Formula & Symmetry & Case & experimental value & Theory & Computed band-gap energy [eV] \\
\hline
LaB6 & Pm-3m & +4.5% shear strain between [110] and [001] & - & DFT (PBEsol) & 0.00 \\
rhombohedral TiAl2SrO6 & R32 & - & - & DFT (LDA) & 1.92 \\
orthorhombic ZnCdSeTe & Pmm2 & - & - & B3LYP & 1.62 \\
tetragonal Ti2HfSr3O9 & P4/mmm & - & - & hybrid DFT (HSE06) & 3.18 \\
hexagonal Ga2ScP2As & P-6m2 & in the ScIn2P2As lattice & - & DFT (LDA) & 0.00 \\
2H-AlN & - & +1% strain along [1-100], no Poisson relaxation & unstrained AlN (2H, P63mc): band gap = 6.2 eV (300 K) & HSE06@PBE & 5.41 \\
trigonal GeSi3C4 & P3m1 & +1.5% strain along [0001], no Poisson relaxation & - & DFT (PBEsol) & 1.83 \\
Al2NP & R3m & -0.75% biaxial strain in the (0001) plane & - & PBEsol+D3(BJ) & 0.00 \\
tetragonal AuCl & I4_1/amd & - & - & PBE0@PBE & 2.71 \\
orthorhombic Ga2Sc3N5 & Immm & in the Sc3In2N5 lattice & - & DFT (PBE) & 0.98 \\
rhombohedral Al2S3 & R-3c & +1.5% equibiaxial strain in (0001) & unstrained Al2S3 (P61): band gap = 4.1 eV & TASK & 3.81 \\
MoWS4 & P-6m2 & - & MoWS4 (alloy, P63/mmc): band gap = 1.4 eV (photoluminescence at ambient conditions) & r²SCAN+rVV10 & 0.90 \\
BaHf2O5 & C2/m & +1.5% uniaxial strain along [010] & - & HSE06@PBE & 5.09 \\
Ga2AlPAs2 & P3m1 & - & - & DFT (PBE) & 0.85 \\
rutile TiO2 & - & - & band gap = 3.1 eV (rutile, nominal reported gap) & MS2 & 2.24 \\
tetragonal Si2GeC & P-4m2 & - & - & DFT (PBE) & 0.00 \\
cubic TiAlPbLaO6 & F-43m & +3% strain along [001], no Poisson relaxation & - & HSEsol & 3.72 \\
orthorhombic TiZr2MoSi8 & Amm2 & - & - & DFT (r2SCAN) & 0.00 \\
monoclinic Ag2CO3 & C2/m & - & Ag2CO3 (monoclinic, P21/m): band gap = 2.5 eV & HSE06@PBE & 1.91 \\
rhombohedral Tl3SbS3 & R3m & - & band gap = 1.48 eV (direct) & GW (G0W0 from PBE) & 1.73 \\
CePbGa2O6 & R32 & -0.75% uniaxial strain along [0001] & - & DFT (PBE) & 0.46 \\
monoclinic Pd3CoGeSi3 & Pm & at p = 8 GPa & - & optB86b-vdW & 0.00 \\
cubic Mn4CuLiS8 & F-43m & - & - & DFT (PBEsol) & 0.00 \\
tetragonal Mg2STe & P4/mmm & at p = 8 GPa & - & HSE06@PBE & 1.84 \\
trigonal AlBNP & P3m1 & - & - & GW (G0W0 from PBE) & 2.23 \\
monoclinic Ni6PtCo3Fe2 & Pm & -2% equibiaxial strain in (010) & - & DFT (PBEsol) & 0.00 \\
stishovite (SiO2) & P4_2/mnm & +2.4% strain along [110], no Poisson relaxation & unstrained SiO2 (P42/mnm): optical gap = 8.75 eV (single crystal, 290 K, optical absorption threshold) & GW (G0W0 from PBE) & 7.41 \\
MoNbN2 & P321 & - & - & DFT (PBEsol) & 0.00 \\
rhombohedral AlInO3 & R3c & -1% equibiaxial strain in (0001) & - & DFT (PBEsol) & 2.30 \\
zincblende ZnS & - & - & band gap = 3.66 eV (β) & r²SCAN+D3(BJ) & 2.82 \\
tetragonal PrOCl & P4/nmm & - & - & DFT (LDA) & 0.00 \\
AlTiTaO6 & P42nm & - & - & PBEsol+U & 2.19 \\